{"formula": "Cr₃B₄", "sg": "Immm", "xc": "PBEsol", "average volume per atom [Å3/atom]": 8, "experiment": "volume = 8.20 Å³/atom (diffraction)"}
{"formula": "TiRuAl₂", "sg": "F4̄3m", "case": "+0.75% isotropic strain within the (111) plane", "xc": "LDA", "conduction-band effective mass [m_0]": 0.39}
{"formula": "C₆H₁₄O₅", "sg": "C2", "xc": "HSE06+D3(BJ)", "theoretical energy band gap [eV]": 7.3}
{"formula": "Fe₂MnPt", "sg": "Fm3̄m", "xc": "r2SCAN", "a [Å]": 5.980, "theoretical density [g/cc]": 11.23, "average distance from each atom to its closest neighbor [Å]": 2.590}
{"formula": "Sc₃In₃SnSe₈", "sg": "R3̄m", "case": "pressurized to 4 GPa", "xc": "r2SCAN", "density of states N(E) averaged over approximately E_F ± 0.4 eV [states/eV per atom]": 0.228}
{"formula": "RuW₃Ni₂Cu₂Al₈", "sg": "Fmmm", "xc": "r2SCAN+rVV10", "average volume per atom [Å3/atom]": 14}
{"formula": "KLiCd₃O₄", "sg": "Cm", "xc": "PBEsol", "average volume per atom [Å3/atom]": 15}
{"formula": "LaCuTa₂O₇Cl", "sg": "P4/mmm", "xc": "r2SCAN", "average volume per atom [Å3/atom]": 15}
{"formula": "Mn₂NiSn₃", "sg": "Cmmm", "xc": "PBEsol+SOC", "density of states N(E) averaged over approximately E_F ± 0.2 eV [states/eV per atom]": 0.903, "maximum local spin moment [μB]": 2.677, "highest atom-resolved orbital moment m_L in absolute value [μB]": 0.044}
{"formula": "RbTlHg₂Sb₂", "sg": "P3̄m1", "xc": "MACE-MPA-0+D3(BJ) (machine-learned potential)", "ΔE_f [eV atom⁻¹]": -0.2}
{"formula": "In2TeS", "sg": "Ima2", "case": "+1.2% biaxial strain in the (001) plane", "xc": "HSE06", "theoretical E_g^dir [eV]": 0.463}
{"formula": "La₅Nb₂O₁₂", "sg": "C2/m", "case": "+1.5% axial strain in the [100] direction", "xc": "r2SCAN", "a [Å]": 13.17, "lattice parameter b [Å]": 6.070, "unit cell dimension c [Å]": 7.808, "theoretical density [g/cc]": 5.991, "average distance from each atom to its closest neighbor [Å]": 2.207, "shortest La–neighbor distance in the first coordination shell [Å]": 2.421}
{"formula": "1T-platinum disulphide", "case": "shear strain of +1.12% between the [11̄00] and [0001] directions", "xc": "r2SCAN+D3(BJ)-ATM", "ΔE vs. the undeformed cell [meV atom⁻¹]": 0.147, "stress in shear [GPa]": 0.219}
{"formula": "Pt₂CuAl", "sg": "P2/m", "case": "-1% axial strain in the [001] direction", "xc": "v2-sregTM", "density of states N(E) averaged over approximately E_F ± 0.2 eV [states/eV per atom]": 0.489, "average electron speed at the Fermi level [10⁵ m/s]": 4.999}
{"formula": "Hf₃Pd₄Si₄", "sg": "Immm", "xc": "PBEsol", "density of states N(E) averaged over approximately E_F ± 0.4 eV [states/eV per atom]": 0.332}
{"formula": "Ag₂CoSiTe₄", "sg": "I4̄2m", "xc": "HSE06", "magnetic moment per atom [μB per atom]": 0.4}